Calculated properties

| formula | symmetry | case | measured | functional | V/N [Å^3/atom] |
|---|---|---|---|---|---|
| SrZnO2 | R-3m | -1% biaxial strain in the (10-10) plane | unstrained SrZnO2 (Pnma): volume 13.90 Å³/atom (diffraction) | HSE06 | 19 |
| Sn4HgSeTe4 | I4mm | - | - | PET-OMAD-S (machine-learned potential) | 29 |
| Ti5Co2 | C2/c | [010] axis strained uniaxially by +1% | - | PBEsol | 15 |
| FeCo3Ni2 | Cmmm | - | - | r2SCAN | 11 |
| SnGeS2Se2 | Cm | (100) in-plane biaxial strain of +2% | - | PET-MAD-S 1.6+D3(BJ) (machine-learned potential) | 23 |
| SiI3At | Pmn2_1 | P = 4 GPa | - | HSE06+D3 | 35 |
| Ni3CuAl2 | P3m1 | (11-20) in-plane biaxial strain of +2.4% | - | LDA | 12 |
| BePb4S5 | R-3m | - | - | r2SCAN | 24 |